Simulation summary

HSE06+D3(BJ) gives NbSn3S8 (P-3m1) an atomic volume of 21.3 Å³ per atom. r2SCAN gives tetragonal ordered Ta0.125Nb0.875 (#123) an atomic volume of 18.0 Å³ per atom. PET-MAD-S 1.6 (machine-learned potential) gives orthorhombic MgCdZnS3 (#44) an atomic volume of 22.4 Å³ per atom. rVV10 predicts that rhombohedral PbHgSe2 (#160) has an atomic volume of 33.8 Å³ per atom. Stillinger-Weber (force field) gives Cd3ZnSe3Te (Pm) (-2.4% biaxial strain in the (010) plane) an atomic volume of 27.1 Å³ per atom. LDA predicts that trigonal ScCu2GaO4 (#164) has an atomic volume of 11.5 Å³ per atom. GAM predicts that In2GaAl2Sb5 (R3m) (at 1 GPa) has an atomic volume of 33.1 Å³ per atom. MACE-MPA-0 (machine-learned potential) gives tetragonal GaP (gallium monophosphide) (#136) an atomic volume of 21.9 Å³ per atom. Experiment gives GaP (F-43m) a volume of 20.24 Å³/atom (diffraction). PBEsol predicts that trigonal Ge3Si2C (#156) ((11-20) in-plane biaxial strain of +2.4%) has an atomic volume of 18.7 Å³ per atom. PET-OMAD-S (machine-learned potential) predicts that cubic CuSnBi (#216) has an atomic volume of 23.7 Å³ per atom. LDA gives rhombohedral ordered Mg0.25Cd0.25Zn0.5Te (#160) an atomic volume of 30.2 Å³ per atom. AM05 gives PtAgCu6 (P4/mmm) an atomic volume of 12.5 Å³ per atom.